MgZnO2 in P3m1 by r²SCAN+rVV10 → V/N 11.7 Å3/atom
Al1 Ga1 In2 O6 in P-6m2, hexagonal by MACE-MPA-0+D3(BJ) (machine-learned potential) → V/N 11.4 Å3/atom
Mn1 Zn3 in Pm-3m, cubic by LDA (remark: not the ground state) → V/N 12.6 Å3/atom; vs observed: volume = 14.38 Å³/atom (diffraction)
ordered ZnSe$_{0.5}$Te$_{0.5}$ in P3m1, trigonal by AM05 → V/N 25.3 Å3/atom
Mo2 W1 in P-3m1, trigonal, +1.2% (0001) biaxial strain by r²SCAN+rVV10 → V/N 15.9 Å3/atom
Al4 Ni1 Pt3 in R3, rhombohedral by LDA → V/N 13.7 Å3/atom
Ba1 Cd2 O4 Zn1 in P4/mmm, tetragonal by MACE-MPA-0 (machine-learned potential) → V/N 15.6 Å3/atom
2H-GaAs by GFN1-xTB (tight binding) → V/N 24.1 Å3/atom; vs observed: GaAs (F-43m): volume = 22.59 Å³/atom (diffraction)
Co1 Ni1 Si4 in R-3m, rhombohedral, -2% (0001) biaxial strain by PET-OMat-S (machine-learned potential) → V/N 12.7 Å3/atom
Cu2 Ni1 Sn1 in Fm-3m, cubic by MACE-MPA-0 (machine-learned potential) → V/N 13.9 Å3/atom; vs observed: volume = 13.26 Å³/atom (diffraction)
Ca1 Hf1 La2 Zn4 in R-3m, rhombohedral, -1% strain applied along the [0001] axis by PBE → V/N 23.4 Å3/atom
Rh2 Sn1 in Pnma, orthorhombic, +1% strain applied along the [010] axis by PBE → V/N 16.2 Å3/atom; vs observed: unstrained Rh2 Sn1 (Pnma): volume = 15.94 Å³/atom (diffraction)
Re1 Se3 Te1 W1 in Imm2, orthorhombic by PBE+D3(BJ) → V/N 21.1 Å3/atom
Ge1 Ni1 Pd1 Si1 in Pmn2$_1$, orthorhombic by revPBE → V/N 14.7 Å3/atom
YFe4As2 in P42/mnm by PBE → V/N 14.4 Å3/atom
As1 Ga1 In1 P1 in R3m, rhombohedral, -2% (0001) biaxial strain by PET-OMat-S (machine-learned potential) → V/N 24.4 Å3/atom
O4 V1 W1 in I-4m2, tetragonal by PBE → V/N 12.2 Å3/atom
Ba3 N1 in P6$_3$/mcm, hexagonal, -0.5% strain applied along the [0001] axis by PBE → V/N 45.2 Å3/atom
C1 Ge4 Sn3 in P3m1, trigonal by LDA → V/N 22.7 Å3/atom
In1 Te1 in P6$_3$/mmc, hexagonal by PBE+D3(BJ) → V/N 35.0 Å3/atom; vs observed: In1 Te1 (Fm-3m): volume = 29.22 Å³/atom (diffraction)
Co3 Ru1 Si8 in Pmmm, orthorhombic by PET-OMat-S (machine-learned potential) → V/N 13.6 Å3/atom
Ag1 Cu2 N1 in P4/mmm, tetragonal by PBE+D3(BJ) → V/N 15.5 Å3/atom
A15 Zr$_3$Au in Pm-3n, cubic by PET-OMat-S (machine-learned potential) → V/N 21.2 Å3/atom; vs observed: volume = 20.64 Å³/atom (diffraction)
Al2 In1 P3 in P3m1, trigonal by PET-MAD-S 1.6 (machine-learned potential) → V/N 22.2 Å3/atom